compound  space group  case  theory  remark  calculated band gap [eV]  experimental value
rock-salt CaSe  -  -  HSE06 hybrid DFT  -  3.01  band gap = 3.85 eV (NaCl type, single crystal, 2 K, indirect, X conduction band to Γ valence band)
ordered Hf₀.₅Zr₀.₅GeO₄  I-4m2  +1.5% biaxial strain parallel to (100)  HSE06 hybrid DFT  -  6.06  -
Al₂GaFe₃  P4/mmm  -1.2% biaxial strain parallel to (001)  v2-sregTM  -  0.00  -
HfCu₂MgTe₄  I-42m  -  B3PW91  -  2.13  -
Ta₃V  P4/mmm  using the VW₃ cell parameters  HSE06 hybrid DFT  -  0.00  -
HgKRbP  P6₃mc  using the RbKNaP cell parameters  DFT-LDA  -  0.00  -
LuCsO₂  P6₃/mmc  using the RbLuO₂ cell parameters  B3LYP  -  4.51  -
delta-AuSn  P63/mmc  +1% uniaxial strain along [11-20]  HSE12s  -  0.00  unstrained AuSn (B8_1, P63/mmc): band gap = 0 eV (a metal, no gap)
Zn₄LuCa  F-43m  -  HSE06 hybrid DFT  -  0.00  -
weberite-type TaLa₃O₇  -  under uniaxial strain of -1% in the [100] direction  AM05  -  3.49  unstrained TaLa3O7 (orthorhombic weberite, Cmcm): band gap = 4.6 eV
Ca₄PBr₅  C2/m  -  DD-RSH-CAM  -  3.91  -
InAlO3  R32  -  HSE06 hybrid DFT  -  4.26  -
CdLuCsBr₆  P312  -  DD-r2SCANH  -  6.43  -
Lu₂Si₂O₇  C2/m  -  HSE06 hybrid DFT  -  6.49  optical gap = 7.15 eV (10 K, exciton peak in synchrotron VUV luminescence excitation)
ordered Mg₀.₇₅Zn₀.₂₅O  C2/m  at p = 6 GPa  MVS  -  4.67  -
wurtzite CdTe  -  -  AM05  -  0.70  CdTe (wurtzite, P63mc): band gap = 1.53 eV (nanostructure, micro-photoluminescence)
ordered Sn₀.₈Ge₀.₂S₀.₈Se₁.₂  P3m1  -  optB88-vdW  doubtful: the gap is so narrow that the bands may be crossed or inverted  0.10  -
Si₃Ge₂Sn  I-4m2  -  LDA (VWN)  doubtful: the gap is so narrow that the bands may be crossed or inverted  0.12  -
trigonal BaSi2  P-3m1  -0.75% biaxial strain in the (11-20) plane  r2SCAN meta-GGA  -  0.00  unstrained BaSi2 (Pnma): band gap = 1.24 eV (diffuse reflectance)
Rb2Li2HfSe4  C222  -  r2SCAN meta-GGA  -  3.07  -
AlN  F-43m  under uniaxial strain of -0.5% in the [111] direction  sX-LDA  -  4.29  unstrained AlN (zincblende, F-43m): band gap = 5.4 eV (indirect)
Al₃PAs₂  Imm2  at p = 2 GPa  DFT-LDA  -  1.25  -
AuLaSe₂  Pnnm  -  HSE06 hybrid DFT  -  2.28  -
ordered Mg₀.₅Zn₀.₅PbTe₂  R3m  -  HSE06 hybrid DFT  -  1.12  -
LaYCN2O2  P3m1  -  HSE06 hybrid DFT  -  5.14  -
ZnTlNaS₂  C2/m  using the NaTlCdS₂ cell parameters  BEEF-vdW  -  1.46  -
AlLa₃S  Pm-3m  using the La₃ScS cell parameters  HSE06 hybrid DFT  -  0.00  -
La₃SbBiAs  C2/c  at p = 1 GPa  GGA-PBEsol  -  0.00  -
CsLaS2  P63/mmc  on the lattice of CsTbS2  PBEsol+SOC  -  2.06  -
Bi2Te5  C2/m  -  r2SCAN+SOC  -  0.00  -
ordered Zr₂BSn₀.₅Ge₀.₅  P-6m2  -  GGA-PBEsol  -  0.00  -
GeSe₂  R-3m  using the HfSe₂ cell parameters  HSE06+D3(BJ)  doubtful  0.29  unstrained GeSe2 (amorphous): optical gap = 2.2 eV (optical absorption)